Simulation summary

optB86b-vdW predicts that TiTe3 (No. 11) has a formation energy from the elements of -0.51 eV atom⁻¹.
r²SCAN+U predicts that Ca8La8Co7MnNb8O48 (No. 1) has a formation energy from the elements of -3.06 eV atom⁻¹.
r²SCAN+D4 predicts that As2TeS6 (No. 12) has a formation energy from the elements of 0.07 eV atom⁻¹.
r2SCAN gives MnTi2O4 (Pnnm) a formation energy from the elements of -2.83 eV atom⁻¹.
PBEsol predicts that Ga2Al4O9 (No. 165) has a formation energy from the elements of -2.70 eV atom⁻¹.
r2SCAN gives GdYPt (No. 62) a formation energy from the elements of -0.96 eV atom⁻¹.
r2SCAN predicts that Ca2In (No. 62) has a formation energy from the elements of -0.47 eV atom⁻¹.
r2SCAN predicts that Pt3In2 (No. 194) has a formation energy from the elements of -0.58 eV atom⁻¹.
revTPSS gives CrP2 (No. 12) a formation energy from the elements of -0.50 eV atom⁻¹.
r2SCAN gives LaMnRuGe2 (No. 119) a formation energy from the elements of -0.68 eV atom⁻¹.
PBEsol predicts that Tb16AlP15 (Im-3m) has a formation energy from the elements of -1.53 eV atom⁻¹.
Experiment gives GaN (P63mc) a formation enthalpy of -100 kJ/mol, or -0.54 eV/atom. r²SCAN+rVV10 predicts that zinc-blende GaN (F-43m) (no spin) has a formation energy from the elements of -0.69 eV atom⁻¹.
r2SCAN gives V11Ge8 (No. 62) a formation energy from the elements of -0.39 eV atom⁻¹.
r²SCAN+rVV10 gives Cs2MgBr4 (No. 139) a formation energy from the elements of -1.94 eV atom⁻¹.
r2SCAN predicts that KNaGdNbO5 (No. 129) has a formation energy from the elements of -2.92 eV atom⁻¹.
r2SCAN gives YB2C2 (No. 127) a formation energy from the elements of -0.54 eV atom⁻¹.
r2SCAN predicts that BaY2F8 (C2/m) has a formation energy from the elements of -4.43 eV atom⁻¹.
r²SCAN+U gives Sc2Ti2O7 (No. 227) a formation energy from the elements of -3.51 eV atom⁻¹.
r2SCAN gives Mg4Al6O12S (No. 217) a formation energy from the elements of -3.09 eV atom⁻¹.
PBEsol predicts that CaGe (No. 63) has a formation energy from the elements of -0.71 eV atom⁻¹.
r²SCAN+rVV10 predicts that BaPr2CuO5 (No. 127) has a formation energy from the elements of -2.89 eV atom⁻¹.
r2SCAN predicts that YBi15Nb16O64 (No. 1) has a formation energy from the elements of -2.36 eV atom⁻¹.
r²SCAN+U predicts that Ba6La2Fe4O15 (Cc) has a formation energy from the elements of -2.73 eV atom⁻¹.
When CdO (monteponite, Fm-3m) is measured, the formation enthalpy is -258.35 kJ/mol, or -1.3388 eV/atom. r2SCAN predicts that wurtzite CdO has a formation energy from the elements of -1.18 eV atom⁻¹.
r²SCAN+rVV10 predicts that Mg4AgIn7 (No. 12) has a formation energy from the elements of -0.07 eV atom⁻¹.
r2SCAN predicts that Hf3BN2 (Cmcm) has a formation energy from the elements of -1.53 eV atom⁻¹.
r²SCAN+rVV10 predicts that Ba2YInTe5 (Cmc21) has a formation energy from the elements of -1.57 eV atom⁻¹.
revTPSS predicts that Co2GaGe2 (No. 164) has a formation energy from the elements of -0.27 eV atom⁻¹.
r2SCAN gives Ca4ZnO5 (No. 79) a formation energy from the elements of -2.84 eV atom⁻¹.
r²SCAN+rVV10 gives BiSb2 (No. 164) a formation energy from the elements of 0.00 eV atom⁻¹.
r²SCANh gives YGa24Al7N32 (No. 1) a formation energy from the elements of -0.90 eV atom⁻¹.
r²SCAN+rVV10 predicts that Rb2Pb2Te3 (No. 62) has a formation energy from the elements of -0.78 eV atom⁻¹.